DFT results

1. Sr2BN2Cl (space group R-3m): GGA-PBEsol static permittivity 7.9
2. rutile TiO₂ (space group P4₂/mnm, #136), -0.5% biaxial strain in the (001) plane: GGA-PBEsol (remark: doubtful: two programs disagree under PBEsol) static permittivity 459.4; vs experiment: unstrained TiO2 (rutile, P42/mnm): static permittivity 85 (microwave substrate)
3. Na₂Sb₂TeSe₃ (space group Pm, #6), -1% biaxial strain in the (001) plane: GGA-PBEsol (remark: doubtful) static permittivity 51.9
4. Ge₂SiN₄ (space group Cc, #9), -1% uniaxial strain along [010]: GGA-PBEsol static permittivity 11.2
5. MgZnO₂ (space group C2/m, #12): GGA-PBE static permittivity 17.9
6. α-MgH₂ (space group P4₂/mnm, #136): GGA-PBE static permittivity 10.3
7. Al2PAs (space group R3m): GGA-PBEsol static permittivity 11.0
8. orthorhombic SiS₂: PBE+D3(BJ) static permittivity 5.5
9. TiPtSi (space group F-43m), -0.8% biaxial strain in the (001) plane: GGA-PBE static permittivity 23.3
10. AlB₃N₃P (space group Pmm2, #25): PBE+D3(BJ) static permittivity 9.7
11. BP (space group F4̄3m, #216), on the lattice of BAs: LDA static permittivity 9.4; vs experiment: unstrained BP (zincblende, F-43m): static permittivity 11 (300 K)
12. cubic La₂O₃ (space group Ia3̄, #206), +1.6% biaxial strain in the (111) plane: GGA-PBEsol static permittivity 18.3; vs experiment: La2O3 (Ia-3): static permittivity 17 (film, electrical measurement)
13. AgI (space group F4̄3m, #216), +3% biaxial strain in the (001) plane, other dimensions held: GGA-PBE static permittivity 8.5; vs experiment: unstrained AgI (sphalerite, F-43m): static permittivity 10
14. InGaP₂ (space group Pmn2₁, #31), -2.25% biaxial strain in the (001) plane: r²SCAN static permittivity 12.0
15. PbFCl-type LaOCl, +1.5% biaxial strain in the (100) plane: GGA-PBE static permittivity 19.2; vs experiment: LaOCl (P4/nmm): static permittivity 10.8 (nanostructure, along c)
16. rock-salt AlN, +1.2% shear strain between [001] and [110]: GGA-PBEsol (remark: doubtful: differences from other cells or methods may come from unequal k-meshes, smearings or other settings) static permittivity 18.1; vs experiment: unstrained AlN (P63mc): static permittivity 8.9 (at 1 GHz)